Simulation summary

compound; space group; functional; result; observed
eta-carbide-type Ti4Ni2O; -; r²SCANh; lattice constant a 11.266 Å; a = 11.328 Å (X-ray and neutron powder diffraction)
hexagonal Mn3Ge; P63/mmc; r²SCAN; cohesive energy 3.51 eV per atom; -